| Crystal | Space group | measured | Method | Result |
|---|---|---|---|---|
| Ba2FeO3F | P4/nmm | - | r2SCAN+U | largest spin moment within a sphere 3.78 μB |
| Cs2CrP3O10 | P2_1/c | - | r2SCAN+U | largest spin moment within a sphere 2.43 μB; mean spin splitting in the top 1 eV of filled states 0.005 eV; mean spin splitting in the bottom 1 eV of empty states 0.005 eV; best other order less best altermagnet 0.0 meV per magnetic atom |
| α-CoI2 | P-3m1 | - | r2SCAN+U+rVV10 | largest spin moment within a sphere 2.62 μB |
| NiV2O6·4H2O | C2/c | - | r2SCAN+U | largest spin moment within a sphere 1.71 μB; mean spin splitting in the top 1 eV of filled states 0.025 eV; mean spin splitting in the bottom 1 eV of empty states 0.018 eV; best other order less best altermagnet -0.1 meV per magnetic atom |
| TiCu4Zn5 | P4/mmm | - | r2SCAN | largest spin moment within a sphere 0.78 μB |
| Zr2Co2Ag | P4/mbm | - | r2SCAN | largest spin moment within a sphere 1.31 μB; mean spin splitting in the top 1 eV of filled states 0.064 eV; mean spin splitting in the bottom 1 eV of empty states 0.067 eV; largest spin polarisation of a current 37 %; best other order less best altermagnet 17 meV per magnetic atom |
| RbK2Cu2Cl7 | I4/mmm | - | r2SCAN+U+rVV10 | largest spin moment within a sphere 0.48 μB |
| Co2P5O15 | P2/c | - | r2SCAN+U | largest spin moment within a sphere 2.86 μB; best other order less best altermagnet -2.4 meV per magnetic atom |
| SrFe4As12 | Im-3 | - | r2SCAN | largest spin moment within a sphere 1.16 μB |
| SrPdO(AsO4) | C2/c | - | r2SCAN | largest spin moment within a sphere 0.22 μB; mean spin splitting in the top 1 eV of filled states 0.030 eV; mean spin splitting in the bottom 1 eV of empty states 0.024 eV; best other order less best altermagnet -0.3 meV per magnetic atom |
| InGeMoO6 | P42nm | - | r2SCAN+U | largest spin moment within a sphere 0.56 μB; mean spin splitting in the top 1 eV of filled states 0.037 eV; mean spin splitting in the bottom 1 eV of empty states 0.10 eV; best other order less best altermagnet 2.5 meV per magnetic atom |
| Cu3CdTi4O12 | Im-3 | - | r2SCAN+U | largest spin moment within a sphere 0.69 μB |
| ZrFe2SiP | I4mm | - | r2SCAN | largest spin moment within a sphere 0.72 μB |
| RhRuO4 | I4_1md | - | r2SCAN | largest spin moment within a sphere 0.60 μB; mean spin splitting in the top 1 eV of filled states 0.112 eV; mean spin splitting in the bottom 1 eV of empty states 0.14 eV; largest spin polarisation of a current 41 %; best other order less best altermagnet 10 meV per magnetic atom |
| NpAl3 | Pm-3m | ordered moment = 1.3 μB (polycrystal, for Np, neutron diffraction and 237Np Mössbauer spectroscopy) | r2SCAN | largest spin moment within a sphere 3.54 μB |
| Ba2FeNi2N2 | Cmce | - | r2SCAN | largest spin moment within a sphere 2.45 μB; best other order less best altermagnet -23 meV per magnetic atom |
| Ti3O5 | P1 | - | r2SCAN+U | largest spin moment within a sphere 0.65 μB |
| Ba2NbVO6 | I4/mmm | - | r2SCAN+U | largest spin moment within a sphere 1.49 μB |
| La3Co4Ge4 | I-43m | - | r2SCAN | largest spin moment within a sphere 1.11 μB; best other order less best altermagnet -55 meV per magnetic atom |
| SrCo2SbN | Cmcm | - | r2SCAN | largest spin moment within a sphere 1.33 μB |
| TlMnInBr4 | P2_1/m | - | r2SCAN+U+rVV10 | largest spin moment within a sphere 4.38 μB |
| CsK2PdO2 | Pnnm | - | r2SCAN+rVV10 | largest spin moment within a sphere 0.46 μB; best other order less best altermagnet -0.5 meV per magnetic atom |
| NaGdGe2O6 | C2/c | - | r2SCAN | largest spin moment within a sphere 6.82 μB |
| Cu2MgO4 | R3m | - | r2SCAN | largest spin moment within a sphere 0.88 μB |